Computed values

Zr2GeC (R3m), on the lattice of Ti2GeC by HSE06 (remark: without LO-TO splitting) => highest-frequency Γ mode without LO–TO splitting 726 cm⁻¹
MgPb2ZnSe4 (P-42m, tetragonal) by PBEsol (remark: without LO-TO splitting) => highest-frequency Γ mode without LO–TO splitting 248 cm⁻¹
ScB3As4 (P-4m2, tetragonal) by HSE06 (remark: without LO-TO splitting) => highest-frequency Γ mode without LO–TO splitting 737 cm⁻¹
Ta3Ru4Cu (Pmmm) by PBEsol (remark: without LO-TO splitting) => highest-frequency Γ mode without LO–TO splitting 236 cm⁻¹
RbAg3Te2 (P-3m1, trigonal) by r2SCAN (remark: without LO-TO splitting) => highest-frequency Γ mode without LO–TO splitting 223 cm⁻¹
BaLaCl5 (C2/c, monoclinic) by PBEsol (remark: without LO-TO splitting) => highest-frequency Γ mode without LO–TO splitting 252 cm⁻¹
LaAgCdSb2 (P3m1, trigonal) by HSE06 (remark: without LO-TO splitting) => highest-frequency Γ mode without LO–TO splitting 141 cm⁻¹
NaCl-type gallium mononitride, (110) biaxial strain, ε = +4.5% by PBEsol (remark: without LO-TO splitting) => highest-frequency Γ mode without LO–TO splitting 203 cm⁻¹ [experiment: unstrained GaN (F-43m): highest zone-centre phonon = 552 cm⁻¹]
Ca2LaNbO6 (R3, rhombohedral) by r2SCAN (remark: without LO-TO splitting) => highest-frequency Γ mode without LO–TO splitting 723 cm⁻¹
ZrGeSb (P4/nmm, tetragonal), [001] axis strained uniaxially by +1% by HSE06 (remark: without LO-TO splitting) => highest-frequency Γ mode without LO–TO splitting 214 cm⁻¹
Ti3S2Se4 (P-3m1, trigonal) by rVV10 (remark: without LO-TO splitting) => highest-frequency Γ mode without LO–TO splitting 343 cm⁻¹
BaCaZnAs2 (Cmc2_1, orthorhombic) by PET-OMat-S (machine-learned potential) (remark: without LO-TO splitting) => highest-frequency Γ mode without LO–TO splitting 234 cm⁻¹
Sn2PtSe6 (P-31m, trigonal), (0001) biaxial strain, ε = -0.75% by rev-vdW-DF2 (remark: without LO-TO splitting) => highest-frequency Γ mode without LO–TO splitting 230 cm⁻¹
RhPtAl2 (Cmmm, orthorhombic), in the RhNiAl2 lattice by MACE-MPA-0 (machine-learned potential) (remark: without LO-TO splitting) => highest-frequency Γ mode without LO–TO splitting 371 cm⁻¹
CdHgSTe (Pmm2, orthorhombic), (001) biaxial strain, ε = -0.8% by PET-MAD-S 1.6 (machine-learned potential) (remark: without LO-TO splitting) => highest-frequency Γ mode without LO–TO splitting 254 cm⁻¹
LaNi3Cu2 (P6/mmm, hexagonal), (0001) in-plane biaxial strain of +2.4%, no out-of-plane cell relaxation by PBEsol (remark: without LO-TO splitting) => highest-frequency Γ mode without LO–TO splitting 283 cm⁻¹